First-principles data

HSEsol gives CsCu2I3 in Cmcm an E_form of -0.81 eV per atom.
r²SCAN+rVV10, corrected for spin-orbit coupling gives TlTaS₃ in Pnma an E_form of -0.93 eV per atom.
optB88-vdW gives MnI2 in P-3m1 an E_form of -0.46 eV per atom. As measured, MnI2 (P-3m1) has a formation enthalpy of -58 kcal/mol (298 K).
rev-vdW-DF2 gives ErCl3 in C2/m an E_form of -2.46 eV per atom. In experiments on it, the formation enthalpy is -970 kJ/mol, or -2.51 eV/atom (298 K).
SCAN gives AlB2-type ScB₂ an E_form of -0.88 eV per atom. In the lab, it shows a formation enthalpy of -63.3 kcal/mol (298 K).
r²SCAN+rVV10, corrected for spin-orbit coupling gives L21 Co₂TiSn an E_form of -0.40 eV per atom. Experiment gives it a formation enthalpy of -154 kJ/mol (powder, 298 K, high-temperature direct synthesis calorimetry).
PBE predicts that BaCuSeF in P4/nmm has an E_form of -2.03 eV per atom.
r2SCAN predicts that 2H-MoSe₂ has an E_form of -0.75 eV per atom. Measurements on it find a formation enthalpy of -234.4 kJ/mol, or -0.8098 eV/atom (298 K, fluorine combustion calorimetry).
vdW-DF-cx predicts that TmIn3 in Pm-3m has an E_form of -0.42 eV per atom.
r2SCAN gives crocoite (PbCrO₄) an E_form of -1.77 eV per atom. Experiment gives it a formation enthalpy of -930.9 kJ/mol (298.15 K).
HSEsol gives Lu₅Sn₃ in P6₃/mcm an E_form of -0.80 eV per atom.
r²SCANh predicts that double perovskite Ba₂YTaO₆ in Fm3̄m has an E_form of -3.49 eV per atom.
revPBE gives wurtzite CdSe in P63mc an E_form of -0.63 eV per atom. As measured, it has a formation enthalpy of -136 kJ/mol (α (hexagonal), 298 K).
PBEsol gives chalcopyrite CdSiAs₂ in I4̄2d an E_form of -0.11 eV per atom. In experiments on it, the formation enthalpy is -74.5 kJ/mol.
vdW-DF-cx gives C-type Dy₂O₃ an E_form of -3.71 eV per atom. Measurements on it find a formation enthalpy of -1863.1 kJ/mol (298 K).
PBEsol predicts that MgBr₂ in P3̄m1 has an E_form of -1.51 eV per atom. As measured, it has a formation enthalpy of -524.2 kJ/mol (powder, 298 K, solution calorimetry).